Experimentally, AuCu3 (Pm-3m) has a formation enthalpy of -29 kJ/mol (320 K). Within PET-OMat-S (machine-learned potential), AuCu<sub>3</sub> (space group R-3m) is found to have an energy of formation of 0.05 eV per atom.

CdFeTa<sub>2</sub>O<sub>7</sub> (space group Ima2) was studied in PBE+U, where its net moment equals 0.00 μB per atom.

Within HSE06@PBE, ordered In<sub>0.5</sub>Ga<sub>0.25</sub>Al<sub>0.25</sub>Sb (space group Pm) is found to have a calculated band gap of 0.75 eV.

Within DFT (PBE), Hf<sub>4</sub>Al<sub>2</sub>CN (space group P-3m1) is found to have a density of states within about 0.2 eV of the Fermi level of 0.359 states/eV per atom.

Within DFT (PBE), TaTiSiGe (space group Pmm2) is found to have a volume of 15.9 Å³ per atom.

TaSi<sub>5</sub>C<sub>6</sub> (space group P3m1) (+2% isotropic strain within the (0001) plane) was studied in PET-OMat-S (machine-learned potential), where its energy relative to the unstrained cell equals 13.29 meV/atom and its mean in-plane stress, positive in tension equals 9.164 GPa.

ordered Ta<sub>1.5</sub>Nb<sub>0.5</sub>CN (space group P3m1) ([0001] axis strained uniaxially by -1%) was studied in DFT (PBE), where its volume equals 13.6 Å³ per atom.

ordered Sc<sub>0.75</sub>In<sub>0.25</sub>N (space group P4/mmm) was studied in DFT (PBE), where its bulk modulus equals 187 GPa.

Within r2SCAN meta-GGA, As<sub>3</sub>N<sub>5</sub> (space group Imm2) is found to have a lattice constant a of 2.840 Å, a lattice constant b of 13.72 Å, a lattice constant c of 4.664 Å, a density of 5.385 g/cm³, a mean distance to the nearest neighbour of 1.811 Å and a shortest distance from As to its first shell of neighbours of 1.747 Å.

Within rev-vdW-DF2, PbO (space group Pmn21) (-0.75% biaxial strain in the (010) plane) is found to have a longest distance from O to its first shell of neighbours of 2.432 Å and a strain normal to the (010) plane of 0.552 %.

Within DFT-LDA, MnP-type NiSi (space group Pnma) (-0.8% biaxial strain in the (010) plane) (remark: doubtful) is found to have an energy relative to the unstrained cell of 0.958 meV/atom.

Within WC, Ta2Zr3Al (space group R32) is found to have a density of states within about 0.2 eV of the Fermi level of 1.079 states/eV per atom.

Within DFT-LDA, Ti2IrNiSi2 (space group Pmn21) (+3% biaxial strain in the (100) plane, other dimensions held) is found to have a calculated band gap of 0.00 eV.

In the lab, unstrained SiC (8-layer polytype, P63mc) shows a volume of 10.34 Å³/atom (diffraction). 8H-carborundum (+2% isotropic strain within the (0001) plane) was studied in GFN1-xTB (tight binding), where its volume equals 11.7 Å³ per atom.

PbHgTe2 (space group P-4m2) was studied in r2SCAN meta-GGA (remark: doubtful: the gap is so narrow that the bands may be crossed or inverted), where its calculated band gap equals 0.14 eV.

In the lab, CaTiO3 (orthorhombic perovskite, Pnma) shows a smallest direct gap of 3.5 eV (Gamma-Gamma, approximate). CaTiO3 (space group R3m) was studied in GW (G0W0 from PBE), where its calculated smallest direct gap equals 4.717 eV.